Simulation summary

We ran r2SCAN+rVV10+SOC on W4S3Se5 (P3m1) and found that its average volume per atom is 19.7 Å³/atom.
When Sn3GeSe4 (Cm) is calculated with DFT-LDA, the speed of sound (longitudinal, polycrystalline) is 2.392 km s⁻¹, the v_t (polycrystal) is 1.188 km s⁻¹ and the Debye characteristic temperature from elastic data is 128.6 K.
When Ba2CaSnTe4 (P2/m) (lattice fixed to that of Sr2CaSnTe4) is calculated with DFT (PBEsol), the mean NN distance is 3.177 Å and the average distance from the Ba site to its 6 nearest neighbors is 3.348 Å.
We ran DFT (PBEsol) on tilasite (CaMgAsO4F) and found that its average volume per atom is 12.1 Å³/atom. As measured, it has a volume of 12.11 Å³/atom (diffraction).
When HfZrB4 (P6/mmm) is calculated with HSE06 hybrid DFT, the bulk modulus B_0 is 257 GPa.
We ran r2SCAN meta-GGA on Ni2PdO4 (Cmmm) (remark: not the ground state) and found that its highest zone-center phonon frequency of the computed cell is 604.4 1/cm and its highest spin moment of any atom is 1.720 μ_B.
When Zr2S (P6_3/mmc) is calculated with HSE06 hybrid DFT, the lowest optical phonon frequency at Γ (imaginary shown as negative) is 89.55 1/cm.
We ran HSE06 hybrid DFT on NaAlSi (P-6m2) and found that its DOS near E_F (about ±0.2 eV) is 0.157 states/eV per atom and its average v_F is 4.975 10⁵ m/s.
We ran HSE06 hybrid DFT on monoclinic barium bismuthate (C2/m) and found that its average volume per atom is 16.4 Å³/atom. Measurements on it find a volume of 16.42 Å³/atom (diffraction).
When Na2MgI4 (I4/mmm) is calculated with BLYP, the conduction-band effective mass is 0.53 mₑ.
We ran HSE12s on Pb3MoO6 (R-3) and found that its lowest optical phonon frequency at Γ (imaginary shown as negative) is -105.8 1/cm.
When Sc2MoZn (P4/mmm) is calculated with r2SCAN meta-GGA, the average volume per atom is 18.4 Å³/atom.
We ran DFT (PBEsol) on Pd5Sn7 (I4mm) (-3% [100] uniaxial strain) and found that its DOS near E_F (about ±0.4 eV) is 0.379 states/eV per atom, its E(ε) − E(0) is 6.052 meV/atom and its uniaxial normal stress (compression negative) is -3.082 GPa.
We ran HSE06+D3 on B2BrI5 (Pm) (at 8 GPa) and found that its calculated lowest direct bandgap is 2.588 eV.
We ran MACE-MPA-0+D3(BJ) (machine-learned potential) on In4Al4NAs7 (R3m) (at 1 GPa) and found that its lowest optical phonon frequency at Γ (imaginary shown as negative) is 23.36 1/cm.
We ran r2SCAN meta-GGA on SrTiO3 (strontium titanium oxide) (R-3) (+3% biaxial strain parallel to (10-10), zero out-of-plane strain) and found that its mean NN distance is 2.009 Å, its minimum first-shell distance around Ti is 1.894 Å and its longest Ti–neighbour distance in the first coordination sphere is 2.158 Å.
We ran DFT (PBEsol) on MgV2O6 (C2/m) and found that its lowest optical phonon frequency at Γ (imaginary shown as negative) is 90.34 1/cm, its mean high-frequency relative permittivity is 4.098 and its long-wavelength index of refraction (isotropic average) is 2.024.
When Sr2CuAl (R3m) (lattice fixed to that of Sr2PtAl) is calculated with OFR2, the DOS near E_F (about ±0.2 eV) is 0.983 states/eV per atom and the average v_F is 3.146 10⁵ m/s.
When TaWMo4 (Cmmm) is calculated with EAM (force field) (remark: without LO-TO splitting), the highest Γ-point phonon frequency is 269 1/cm.
When BaCuSbSe3 (P2_1/m) is calculated with HSE06 hybrid DFT, the calculated lowest direct bandgap is 1.425 eV.
We ran mBEEF on TaFePtPd (I-4m2) and found that its average volume per atom is 14.4 Å³/atom.
When SnZn4Se5 (I-4) is calculated with r2SCAN meta-GGA, the harmonic mean of the directional hole effective masses is 0.967 mₑ.
When beta-cobalt(II) pyrophosphate is calculated with PET-OMat-S (machine-learned potential), the average volume per atom is 11.1 Å³/atom. In the lab, it shows a volume of 11.36 Å³/atom (298 K, diffraction).
We ran rVV10 on TiPtSSe3 (Pm) (-0.75% biaxial strain in the (100) plane) (remark: without LO-TO splitting) and found that its highest Γ-point phonon frequency is 399 1/cm.
When InB3N4 (P-43m) is calculated with DFT-LDA, the calculated lowest direct bandgap is 3.451 eV.
We ran r2SCAN meta-GGA on InGa4P2As3 (I-4m2) and found that its ΔE_f is -0.44 eV/atom.
We ran rVV10 on HfSn2S5Se (Cm) (-4.5% uniaxial deformation along [001], cell otherwise fixed) and found that its lowest optical phonon frequency at Γ (imaginary shown as negative) is 34.14 1/cm.
We ran DFT (PBEsol) on ScAg3As2O8 (C2/m) (+2% uniaxial strain along [010]) and found that its calculated lowest direct bandgap is 1.050 eV.
We ran HSE06 hybrid DFT on In2Ga3N3Sb2 (R3m) and found that its calculated band gap is 0.00 eV.
We ran optB88-vdW on TaRuNiCu (I-4m2) and found that its DOS near E_F (about ±0.2 eV) is 0.598 states/eV per atom and its average v_F is 3.975 10⁵ m/s.
When dhcp Pd (P63/mmc) is calculated with TM, the average volume per atom is 14.7 Å³/atom. In experiments on Pd (Fm-3m), the volume is 14.75 Å³/atom (diffraction).
When Ni2MoWGe4Si4 (C222) is calculated with HSE06 hybrid DFT, the ΔE_f is 0.16 eV/atom.